r2SCAN+rVV10 predicts that monoclinic InBiS₂ in P2₁/m has an average volume per atom of 26 Å³ per atom.

r2SCAN meta-GGA predicts that orthorhombic Ga₂Ca₃ in Immm has an average volume per atom of 27 Å³ per atom.

r2SCAN meta-GGA gives tetragonal Al₄CuPd₂ in P4/mmm an average volume per atom of 15 Å³ per atom.

r2SCAN meta-GGA predicts that tetragonal In₃Zr₁₂Sc in P4/mmm has an average volume per atom of 23 Å³ per atom.

r2SCAN meta-GGA gives tetragonal Mo₈Ta in I4/mmm an average volume per atom of 16 Å³ per atom.

r2SCAN meta-GGA predicts that tetragonal HfSrLi₂F₈ in I4̄ has an average volume per atom of 12 Å³ per atom.

r2SCAN+U predicts that CaTiSn(PO4)3 in R3c has an average volume per atom of 13 Å³ per atom.

r2SCAN+rVV10 predicts that tetragonal AsF₅ in I4/m has an average volume per atom of 12 Å³ per atom. When AsF5 (P63/mmc) is measured, the volume is 15.42 Å³/atom (diffraction).

r2SCAN meta-GGA gives B2 CoHf an average volume per atom of 16 Å³ per atom. Measurements on it find a volume of 15.84 Å³/atom (diffraction).

r2SCAN meta-GGA gives monoclinic Sb₃O₄F in P2/c an average volume per atom of 16 Å³ per atom.

r2SCAN meta-GGA gives PbCdF6 in R-3 an average volume per atom of 16 Å³ per atom.

r2SCAN+rVV10 gives hexagonal Sr₃Na₃Sb₂P in P6̄2m an average volume per atom of 29 Å³ per atom.